First-principles data

Compound, Space group, Case, Functional, Remark, Result, observed
Sc3GaAl3N7, R3m, -, MS0, -, directional harmonic mean hole mass ⟨1/mh*⟩⁻¹ 0.714 m₀, -
SnBa₂Te₃, C2/c, under biaxial strain of +1.5% in the (001) plane, HSE06 hybrid DFT, -, calculated band-gap energy 2.3 eV, -
In3Ga2NAs4, Cm, -, PET-OMAD-S (machine-learned potential), -, enthalpy of formation -0.2 eV/atom, -
NbTa₅S₈, Pm, -, DFT (PBEsol), -, "near-Fermi-level density of states (DOS, window half-width ≈ 0.4 eV) 0.365 states/eV per atom", -
Zn₂SeO, P-4m2, -, HSE06 hybrid DFT, -, electron band mass 0.15 m₀, -
TiTaS₂Se₂, -, sheet, MVS, -, calculated band-gap energy 0.0 eV, -
MnGa6, Cmcm, -, DFT (PBEsol), -, "near-Fermi-level density of states (DOS, window half-width ≈ 0.4 eV) 0.331 states/eV per atom", -
C₆Cl₄O₂, P2₁/c, -, rVV10, -, calculated lowest direct band-gap energy E_dir 1.329 eV, -
Al₂NbTi₃N₂, P3m1, -, rSCAN, -, "near-Fermi-level density of states (DOS, window half-width ≈ 0.2 eV) 0.446 states/eV per atom", -
Sn₄Pd₃Co, P-3m1, -, MACE-MPA-0 (machine-learned potential), -, bulk modulus B0 97 GPa, -
Ga₅NPAs₃, Imm2, -, r2SCAN meta-GGA, -, directional harmonic mean hole mass ⟨1/mh*⟩⁻¹ 0.132 m₀, -
AlCo₂Ta, Fm-3m, under biaxial strain of +1% in the (001) plane, MVS, -, "near-Fermi-level density of states (DOS, window half-width ≈ 0.2 eV) 0.209 states/eV per atom; avg. Fermi velocity vF 4.456 10⁵ m/s; spin polarization near EF 98.28 %; largest local spin magnetic moment μ_spin 1.189 μB", unstrained AlCo2Ta (Fm-3m): ordered moment = 0.75 μB (for Co)
CdSbI, P21/m, -, r2SCAN+D3(BJ), doubtful, enthalpy of formation -0.5 eV/atom, -
FeCl₂, -, "sheet, same cell size and shape as CuCl₂", DFT-LDA, -, "near-Fermi-level density of states (DOS, window half-width ≈ 0.2 eV) 1.105 states/eV per atom; spin polarization near EF -99.84 %; largest local spin magnetic moment μ_spin 3.445 μB", -
Ge₂TiTe₄, C2/m, -, DFT (PBEsol), -, "near-Fermi-level density of states (DOS, window half-width ≈ 0.2 eV) 0.375 states/eV per atom", -
Sc3CoRh2Pt6, C2/m, -2.4% biaxial strain in the (001) plane, r2SCAN meta-GGA, -, unit cell dimension a 9.432 angstrom; lattice constant b 5.443 angstrom; unit-cell parameter c 6.932 angstrom; theoretical density 14.65 g/cm3; ⟨dNN⟩ 2.717 angstrom; minimum first-shell coordination distance d_min of Rh 2.714 angstrom, -
Fe5Si, Cmmm, -, PET-OMat-S (machine-learned potential), -, bulk modulus B0 154 GPa, -
InB₆Sb₇, R3, -, DFT-LDA, -, electron band mass 0.32 m₀, -
In2PbFeCl6, R-3, -1.6% uniaxial strain along [11-20], HSE06 hybrid DFT, -, largest local spin magnetic moment μ_spin 3.619 μB, -
B2 FeCo, Pm-3m, +1.6% uniaxial strain parallel to [001], rVV10, -, orbital moment of the most magnetic element 0.060 μB; total energy per atom referenced to zero strain 1.335 meV/atom; applied uniaxial stress (σ > 0 for tension) 2.280 GPa, -
Pt₃Te₂, Cmcm, -, rSCAN, -, calculated band-gap energy 0.0 eV, -
Sc₂Li₂SiS₆, Cc, -, r2SCAN meta-GGA, -, VRH shear modulus G 14.67 GPa; Young's modulus (Voigt–Reuss–Hill average) 38.12 GPa; polycrystalline Poisson's ratio ν (Hill average) 0.299; polycrystalline longitudinal sound velocity 4.765 km s⁻¹; aggregate shear-wave velocity VS 2.549 km s⁻¹, -
t-Se, -, shear strain of +3% between the [11-20] and [0001] directions, DFT (PBEsol), doubtful: the result may owe much to the strain of another method's geometry, calculated lowest direct band-gap energy E_dir 1.412 eV, unstrained Se (P3221): smallest direct gap = 1.95 eV (at an unstated temperature)
V₂TiHfN₄, Pmm2, -1.6% uniaxial strain parallel to [001], PET-OMat-S (machine-learned potential), -, volume per atom 10 Å³ per atom, -
PtNiW₂, I4/mmm, -, MACE-MPA-0 (machine-learned potential), -, bulk modulus B0 312 GPa, -
PdCuAg₂K₂S₄, Cm, same cell size and shape as K₂Na₂CuPdS₄, HSE06 hybrid DFT, -, calculated band-gap energy 0.0 eV, -
Cu₃Pt, Pm-3m, -, r2SCAN meta-GGA, -, volume per atom 13 Å³ per atom, -
Pt₄Ru₅, I4/mmm, +3% uniaxial strain parallel to [110], r2SCAN+SOC, -, "near-Fermi-level density of states (DOS, window half-width ≈ 0.2 eV) 0.867 states/eV per atom; total energy per atom referenced to zero strain 13.94 meV/atom; applied uniaxial stress (σ > 0 for tension) 10.44 GPa", -
SnFeLaN, P4/nmm, AFM stacking of FM (001) layers, r2SCAN meta-GGA, -, unit cell dimension a 3.867 angstrom; unit-cell parameter c 9.948 angstrom; theoretical density 7.310 g/cm3; ⟨dNN⟩ 2.324 angstrom, -
ZnCs₂Si, Cmcm, -, HSE06 hybrid DFT, -, electron band mass 0.49 m₀, -
Pb₃SnMn₂, Fmm2, under biaxial strain of +2.4% in the (001) plane, DFT (PBEsol), -, maximum first-shell Mn–neighbour separation r_max 2.962 angstrom; lattice strain Δd/d0 of the (001) planes -1.090 %, -
Pt2CoPdNi4Si4, Amm2, -, r2SCAN meta-GGA, -, volume per atom 12 Å³ per atom, -